Crystal; Symmetry; System; Functional; Remark; Result; experimental value
monoclinic Mg2Cd3S3Te2; Cm, no. 8; neutral v_Te center (next to 1 Cd and 3 Mg), 30-atom cell; r2SCAN+SOC; -; "calculated maximum gap around the Fermi energy 0.433 eV; calculated E_gap (HOMO-LUMO) 0.433 eV"; -
Sr2SnO4; P42/ncm; Cd substituting for Sr, 1 in 8; DSH; -; "calculated maximum gap around the Fermi energy 5.245 eV; calculated E_gap (HOMO-LUMO) 5.245 eV"; undoped Sr2SnO4 (Cmce): optical gap = 4.6 eV (roughly, at an unstated temperature, by optical absorption)
orthorhombic bismuth chromite; -; Sn_Bi center, 1 in 8; HSE06; not the ground state; "calculated maximum gap around the Fermi energy 1.111 eV; calculated E_gap (HOMO-LUMO) 1.111 eV; net μ_spin per cell 23 μ_B; max. atomic spin moment ms 2.597 μ_B"; undoped BiCrO3 (monoclinic distorted perovskite, C2/c): band gap = 1.4 eV (powder, soft X-ray emission and absorption)
monoclinic RbBe2F5; C2, no. 5; Cs_Rb center, 25% Cs; DD-r2SCANH; -; "calculated maximum gap around the Fermi energy 13.63 eV; calculated E_gap (HOMO-LUMO) 13.63 eV"; -
GaAl3PAs3; Pmm2; -; evGW0@r2SCAN; -; "calculated maximum gap around the Fermi energy 1.739 eV; calculated E_gap (HOMO-LUMO) 1.739 eV"; -
hexagonal ordered W0.5Mo0.5S2; P-6m2, no. 187; Te_S center (next to 3 Mo), 1 in 16; r2SCAN+rVV10; -; "calculated maximum gap around the Fermi energy 0.980 eV; calculated E_gap (HOMO-LUMO) 0.980 eV"; undoped W0.5Mo0.5S2 (alloy, P63/mmc): band gap = 1.4 eV (photoluminescence at ambient conditions)
trigonal zinc sulfide; P3m1, no. 156; -; HSE12; -; "calculated maximum gap around the Fermi energy 3.707 eV; calculated E_gap (HOMO-LUMO) 3.707 eV"; ZnS (phase not stated): band gap = 3.7 eV (bulk)
ZnTe; P6422; Be substituting for Zn, 1 in 12; evGW@r2SCAN; -; "calculated maximum gap around the Fermi energy 1.490 eV; calculated E_gap (HOMO-LUMO) 1.490 eV"; "undoped ZnTe (phase not stated): band gap = 2.26 eV (300 K, direct; zincblende and wurtzite not distinguished)"
trigonal ordered Cd0.75Hg0.25Te; P3m1, no. 156; neutral v_Cd center (site 3 of 3), 32-atom cell; optB86b-vdW; doubtful: the moment doesn't fit the electron count, so bands are partly filled on this k-mesh; "calculated maximum gap around the Fermi energy 0.209 eV; calculated E_gap (HOMO-LUMO) 0.000 eV"; Cd0.75Hg0.25Te (alloy, F-43m): optical gap = 1.03 eV (film, electrodeposited, annealed at 300 C, optical absorption)
B1 lead selenide; -; Ca_Pb center, 1 in 16; SOGGA11-X; -; "calculated maximum gap around the Fermi energy 2.249 eV; calculated E_gap (HOMO-LUMO) 2.249 eV"; undoped PbSe (halite, Fm-3m): band gap = 0.27 eV
tetragonal Ba2CdH6; I4/mmm, no. 139; -; r²SCAN; -; "calculated maximum gap around the Fermi energy 1.565 eV; calculated E_gap (HOMO-LUMO) 1.565 eV"; -
orthorhombic Ba2HgS3; Pnma, no. 62; neutral v_S center (site 3 of 3), 48-atom cell; DD-r2SCANH; -; "calculated maximum gap around the Fermi energy 2.561 eV; calculated E_gap (HOMO-LUMO) 2.561 eV"; -
tetragonal Cs2PtH4; P42/mnm, no. 136; -; vdW-DF3-opt1; -; "calculated maximum gap around the Fermi energy 3.309 eV; calculated E_gap (HOMO-LUMO) 3.309 eV"; -
orthorhombic Ca2MnSe3; Cmcm, no. 63; -; r2SCAN0; -; "calculated maximum gap around the Fermi energy 3.605 eV; calculated E_gap (HOMO-LUMO) 3.605 eV; max. atomic spin moment ms 4.451 μ_B"; -
monoclinic Zn2Si3O8; C2/m, no. 12; neutral Si_i center, 26-atom cell; HSE12s; -; "calculated maximum gap around the Fermi energy 2.242 eV; calculated E_gap (HOMO-LUMO) 1.566 eV"; -
tetragonal lead diselenide; I4/mcm, no. 140; Lu_Pb center, 12.5% Lu; HSE06; -; "calculated maximum gap around the Fermi energy 0.523 eV; calculated E_gap (HOMO-LUMO) 0.000 eV"; -
rhombohedral CuInSi2O6; R3, no. 146; Ag_Cu center, 1 in 4; r2SCANh; doubtful; calculated maximum gap around the Fermi energy 1.429 eV; -
rhombohedral Li7TaO6; R3, no. 146; -; vdW-DF3-opt1; -; "calculated maximum gap around the Fermi energy 4.559 eV; calculated E_gap (HOMO-LUMO) 4.559 eV"; -
monoclinic YTlP2Se6; P21, no. 4; neutral v_Se center (site 5 of 6), 40-atom cell; LDA; -; "calculated maximum gap around the Fermi energy 1.453 eV; calculated E_gap (HOMO-LUMO) 1.453 eV"; -
LaB3O6; C2/c; As substituting for O (site 1 of 3), 1 in 36; Hartree-Fock; -; "calculated maximum gap around the Fermi energy 10.12 eV; calculated E_gap (HOMO-LUMO) 10.12 eV"; -
monoclinic Ge7S2Te5; Cm, no. 8; -; HSE06; -; "calculated maximum gap around the Fermi energy 0.776 eV; calculated E_gap (HOMO-LUMO) 0.776 eV"; -
orthorhombic SiS2; Ibam; -; HSE06+D3; -; "calculated maximum gap around the Fermi energy 4.065 eV; calculated E_gap (HOMO-LUMO) 4.065 eV"; -
tetragonal CZTS; I-4, no. 82; Pt_Cu center (site 2 of 2), 1 in 8; HSE06; -; "calculated maximum gap around the Fermi energy 0.580 eV; calculated E_gap (HOMO-LUMO) 0.000 eV"; -
trigonal InAl4BAs6; P3m1, no. 156; Ti_In center, 1 in 4; HSE06; doubtful; calculated maximum gap around the Fermi energy 0.724 eV; -
rhombohedral In2Ga3Al2P7; R3m, no. 160; -; HSE06; -; "calculated maximum gap around the Fermi energy 1.844 eV; calculated E_gap (HOMO-LUMO) 1.844 eV"; -
Ga2Al3P5; Cm; Si substituting for P (site 5 of 5), 1 in 15; HLE16; -; "calculated maximum gap around the Fermi energy 2.253 eV; calculated E_gap (HOMO-LUMO) 0.000 eV"; -
orthorhombic CsNaTiO3; Cmcm, no. 63; Se_O center (6-fold site), 1 in 24; HSE06; -; "calculated maximum gap around the Fermi energy 4.257 eV; calculated E_gap (HOMO-LUMO) 4.257 eV"; -
monoclinic Mg2Cd2Se3Te; C2, no. 5; -; HSE06; -; "calculated maximum gap around the Fermi energy 2.351 eV; calculated E_gap (HOMO-LUMO) 2.351 eV"; -
monoclinic ZrSSe; P2/m, no. 10; neutral S_Se center, 24-atom cell; rVV10; -; "calculated maximum gap around the Fermi energy 0.447 eV; calculated E_gap (HOMO-LUMO) 0.447 eV"; ZrSSe (P-3m1): band gap = 1.46 eV (single crystal, n-type, approximate)
Ge4SeTe3; Cm; Br substituting for Se, 1 in 4; LDA; -; "calculated maximum gap around the Fermi energy 0.383 eV; calculated E_gap (HOMO-LUMO) 0.000 eV"; -
monoclinic Cd3O2S; Cc, no. 9; -; RS-DDH; -; "calculated maximum gap around the Fermi energy 1.174 eV; calculated E_gap (HOMO-LUMO) 1.174 eV"; -
triclinic ordered AlP0.5As0.5; P1, no. 1; neutral v_P center (site 3 of 4), 32-atom cell; DD-RSH-CAM; -; "calculated maximum gap around the Fermi energy 0.588 eV; calculated E_gap (HOMO-LUMO) 0.000 eV"; -